DFT results

At the mBEEF level, the (100) surface of F3Li2Rb (space group Immm, no. 71) (d_slab = 3.8 Å) shows a calculated E_gap of 6.35 eV. At the HSE06 level, the (11-20) surface of C4Mo2SiZr (space group P3m1, no. 156) (d_slab = 3.4 Å) shows a calculated E_gap of 0.00 eV. According to vdW-DF-cx, a Fe_Ni center (site 2 of 2) in kagome-staircase Ni3O8V2 (1-in-6 replacement) (remark: doubtful: it includes the strain energy of another functional's geometry) has an energy of substitution of -0.71 eV. According to HSE06, the (110) surface of CrMoV2 (space group P4/mmm, no. 123) (d_slab = 4.2 Å) (remark: doubtful: it includes the strain energy of another functional's geometry) has a surface energy of 3.09 J/m². At the r2SCAN level, Al4GaZn3 (space group R-3m, no. 166) (remark: doubtful: the cell and its end members may not have kept one structure) shows a mixing energy relative to Zn3Ga5 and Zn3Al5 in the R-3m structure of -1.119 meV/atom. At the PBEsol level, Ni3CuAl2 (space group Cmmm) shows a frequency of the lowest Γ-point optical mode (negative values denote imaginary frequencies) of 145.4 cm^-1. At the vdW-DF3-opt1 level, SnTi3 (space group Pm-3m, no. 221) shows a density of states N(E) averaged over approximately E_F ± 0.4 eV of 1.476 states/eV per atom. According to r2SCAN, the (110) surface of GaNi2Si (space group P4/mmm, no. 123) (d_slab = 3.9 Å) has an average nearest-neighbor distance of 2.392 Å, an extent of the slab's atomic coordinates along the surface normal of 2.118 Å and a separation of the closest pair of atoms of 2.353 Å. According to HSE06, a Sb_Pb center (site 3 of 8) in Pb8S5Se3 (space group P1, no. 1) (1-in-16 replacement) has a calculated ε(lowest unoccupied) − ε(highest occupied) of 0.000 eV. According to r2SCAN+rVV10, a Mn_Ga center (next to 4 N) in AsGa3N2 (space group P6_3mc, no. 186) (1-in-24 replacement) (remark: doubtful: the moment doesn't fit the electron count, so bands are partly filled on this k-mesh) has a total spin magnetic moment of the cell of 4.762 μ_B and a max. atomic spin moment m_s of 4.120 μ_B. At the MS2 level, a N_O center (site 1 of 6) in HfO8Zr3 (space group Pmm2, no. 25) (x_N = 12.5%) shows a total spin magnetic moment of the cell of 1 μ_B and a max. atomic spin moment m_s of 0.543 μ_B. At the PBEsol level, the (110) surface of MoNb2Ti (space group Fm-3m, no. 225) (d_slab = 11.3 Å) (remark: doubtful) shows a density of states N(E) averaged over approximately E_F ± 0.2 eV of 1.451 states/eV per atom. At the optB86b-vdW level, a neutral V-on-Ta antisite (site 3 of 3) in Ta4NbVN6 (space group P-6) (36-atom cell, from the pure elements) (remark: doubtful: it includes the strain energy of another functional's geometry) shows an energy of formation of 0.69 eV. At the PBEsol level, Co2B (space group I4/mmm) shows a density of states N(E) averaged over approximately E_F ± 0.4 eV of 1.202 states/eV per atom, a degree of spin polarisation around E_F of -38.37 %, a shear modulus (VRH average) of 63.94 GPa, a Young's modulus (Voigt–Reuss–Hill average) of 177.4 GPa, a max. atomic spin moment m_s of 0.666 μ_B and an isotropic Poisson ratio (VRH) of 0.388. When Co2B (I4/mcm) is measured, the ordered moment is 0.764 μB (for Co, saturation magnetization). According to PBEsol+DMFT, HfRh4NiZn2 (space group P4/mmm) has a maximum dynamically screened moment of a d shell in the paramagnetic state of 0.621 μ_B and a maximum short-time (τ = 0) d-shell moment of 1.155 μ_B. At the MACE-MPA-0 (machine-learned potential) level, the (10-11) surface of Co3Fe2 (space group R-3m, no. 166) (d_slab = 8.5 Å) (remark: not the ground state) shows a surface energy of 2.40 J/m². According to PBEsol, the (110) surface of Ni5Sc4Sr (space group P4/mmm, no. 123) (d_slab = 4.5 Å) has a density of states N(E) averaged over approximately E_F ± 0.2 eV of 0.786 states/eV per atom. At the r2SCAN+rVV10 level, Cd substituting for Nb (5-fold site) in gamma-Nb4N3 (space group I4/mmm) (1 in 20) shows an energy of substitution of 3.17 eV. At the vdW-DF-cx level, Pd2Au3Cu (space group C2/m) shows a density of states N(E) averaged over approximately E_F ± 0.4 eV of 0.480 states/eV per atom. According to mBEEF, an Au_Si center in B20 NiSi (1-in-16 replacement) has a density of states N(E) averaged over approximately E_F ± 0.4 eV of 0.314 states/eV per atom. According to mBEEF, the (101) surface of Ta5Fe (space group P4/mmm) (12.1 Å film) has a calculated E_gap of 0.00 eV. According to r2SCAN+SOC, a Ga_Al center in AlBaSnZn2 (space group I4mm, no. 107) (1-in-5 replacement) (remark: doubtful: it includes the strain energy of another functional's geometry) has an energy of substitution of -0.30 eV. At the r2SCAN+D3(BJ) level, a Nb_Ag center in α′-Ag3In (space group Pm-3m, no. 221) (1-in-24 replacement) (remark: doubtful) shows an energy of substitution of 1.02 eV. According to PBEsol, the (110) surface of Ni7Rh3 (space group C2/m, no. 12) (d_slab = 13.8 Å) has a surface energy of 2.66 J/m².